Calculated properties

Al3PdSr (I4mm), [001], [110] shear strain component = +3.38% | PET-OMat-S (machine-learned potential) (remark: without LO-TO splitting) | top optical phonon: 292 cm-1
TiWMo2Si8 (P4/mmm) | PET-OMat-S (machine-learned potential) (remark: without LO-TO splitting) | top optical phonon: 416 cm-1
ZrTe4 (P4/mcc) | DFT (r2SCAN) (remark: without LO-TO splitting) | top optical phonon: 214 cm-1
CuNO3 (R-3c) | MACE-MPA-0+D3(BJ) (machine-learned potential) (remark: without LO-TO splitting) | top optical phonon: 1185 cm-1
ZnHgBeS3 (Imm2), (100) in-plane biaxial strain of +1.5%, no out-of-plane cell relaxation | DFT (r2SCAN) (remark: without LO-TO splitting) | top optical phonon: 526 cm-1
zinc-blende InSb (F-43m), +2% uniaxial strain along [110], other dimensions held | DFT (PBEsol) (remark: without LO-TO splitting) | top optical phonon: 170 cm-1; vs measured: unstrained InSb (F-43m): highest zone-centre phonon 179.5 cm⁻¹ (300 K, THz-TDS and far-FTIR reflectivity)
CuIn2O4 (P4/ncc) | DFT (PBEsol) (remark: not the ground state; without LO-TO splitting) | top optical phonon: 577 cm-1
Ta5Zr (Cmmm) | DFT (PBEsol) (remark: without LO-TO splitting) | top optical phonon: 176 cm-1